Computed values

Crystal  Space group  Case  Functional  Remark  Result  measured
tetragonal Mg₂CuZnO₄  P4/mmm  -  MACE-MPA-0 (machine-learned potential)  without LO-TO splitting  highest zone-center phonon 460 cm-1  -
orthorhombic Al₂ZrO₅  Cmcm  +1.12% [100]/[001] shear strain  rigid-ion Morse (force field)  -  energy relative to the unstrained cell 0.422 meV/atom; shear stress 1.076 GPa  -
orthorhombic LiNbSO  Pmm2  -  MACE-MPA-0 (machine-learned potential)  -  volume 16.0 Å³/atom  -
WO3  Pm-3m  +2% biaxial strain in the (001) plane  GW (G₀W₀@PBE)  -  calculated band gap 0.69 eV  unstrained WO3 (monoclinic I (γ-WO3), P21/c): band gap = 2.71 eV (powder, quasi-cubic crystals, mixed {002}, {200}, {020} facets)
NbMoN2  P-3m1  +2% biaxial strain in the (0001) plane  PBEsol  -  calculated band gap 0.00 eV  -
VSn2S6  P-3m1  -2% uniaxial strain along [11-20]  LDA  -  density of states within about 0.2 eV of the Fermi level 0.269 states/eV per atom; spin polarisation near the Fermi level 85.23 %; largest spin moment on one atom 1.346 μB  -
ScInB2O6  R-3  -2.4% uniaxial strain along [1-100]  PBEsol  -  mean transverse strain 0.874 %  -
orthorhombic SrNiGa₃  Cmcm  -  PBE  -  formation energy -0.44 eV/atom  -
hexagonal Cd₃PAs  P-6m2  -  PET-OMAD-S (machine-learned potential)  -  volume 25.0 Å³/atom  -
monoclinic HfO₂  P2₁/c  -  PBE  -  calculated band gap 3.90 eV  band gap = 5.54 eV (monoclinic, single crystal, optical measurement quoted from earlier work)
trigonal In₂AlSb₃  P-3m1  -  MACE-MPA-0 (machine-learned potential)  -  volume 27.1 Å³/atom  -
monoclinic GeSi₂O₆  C2  (001)-plane biaxial strain: +2.4%  HSE06  -  calculated band gap 6.64 eV  -
rhombohedral AlCu  R-3m  -  r2SCAN  -  density of states within about 0.2 eV of the Fermi level 0.291 states/eV per atom; mean Fermi velocity 9.700 10⁵ m/s; energy relative to the P-1 structure 115.3 meV/atom  -
L12 FePd₃  -  -  PBE  -  volume 14.7 Å³/atom  -
orthorhombic HGaO₂  Pnma  cell parameters taken from HScO₂  LDA  -  calculated smallest direct gap 1.637 eV  HGaO2 (α, orthorhombic, Pnma): optical gap = 5.27 eV (direct allowed, sol-gel film on quartz annealed at 300 C, UV-VIS absorption)
tetragonal TlPO₃  P-42₁c  uniaxial [001] strain of -0.5%  PBEsol  -  hole mass (harmonic mean over directions) 1.276 m_e; energy relative to the unstrained cell 0.075 meV/atom; uniaxial stress, positive in tension -0.093 GPa  -
tetragonal ordered Mg₀.₅Zn₀.₅O  I-42d  -  PBE+D3(BJ)  -  volume 12.1 Å³/atom  -
tetragonal Fe₃Co₂Ni  P4/mmm  -  LDA  -  bulk modulus 241 GPa  -
sellaite (MgF₂)  -  -  PBEsol  -  volume 10.9 Å³/atom  volume = 10.87 Å³/atom (diffraction)
cubic KTaO₃  -  (111)-plane biaxial strain: +0.8%  PBEsol  doubtful  hole mass (harmonic mean over directions) 1.462 m_e  -
tetragonal TiVO₄  I-4m2  -  r2SCAN  doubtful: it includes the strain energy of another functional's geometry  formation energy -2.94 eV/atom  -
tetragonal ZrO₂  -  uniaxial [001] strain of +0.5%  PBE  doubtful  hole mass (harmonic mean over directions) 1.557 m_e  -
trigonal Ca₃P₂  P-3m1  uniaxial [11-20] strain of -2%  PBEsol  -  electron effective mass 0.69 m_e  -
hexagonal ScBN₂  P-6m2  -  optB88-vdW  -  volume 11.1 Å³/atom  -
In3SbPAs  P3m1  -  PBE  -  volume 30.7 Å³/atom  -
tetragonal Rb₅PF₂  P4/mmm  -  PBE+D3(BJ)  -  volume 34.6 Å³/atom  -
In2AlP3  I-4m2  -  PBEsol  -  calculated smallest direct gap 1.264 eV  -
orthorhombic Hf₂SnGeO₈  Immm  -  PBE  -  volume 11.9 Å³/atom  -
hexagonal HfCo₆Ge₆  P6/mmm  uniaxial [11-20] strain of +1%  PBEsol  -  lattice constant a 4.983 Å; lattice constant c 7.670 Å; density 9.686 g/cm³; mean distance to the nearest neighbour 2.421 Å; shortest distance from Ge to its first shell of neighbours 2.389 Å; longest distance from Ge to its first shell of neighbours 2.608 Å  -
CsRbSn2I6  P4/mmm  -  PBE  -  formation energy -1.03 eV/atom  -
hexagonal RhCo₂  P-6m2  uniaxial [0001] strain of +2%  PBE  -  density of states within about 0.4 eV of the Fermi level 1.125 states/eV per atom; spin polarisation near the Fermi level -33.95 %; largest spin moment on one atom 1.947 μB; uniaxial stress, positive in tension 6.583 GPa  -
monoclinic NiP₂  -  -  LDA  -  calculated smallest direct gap 0.234 eV  band gap = 0.5 eV (monoclinic, polycrystal, thermal gap extrapolated to 0 K, resistivity vs temperature)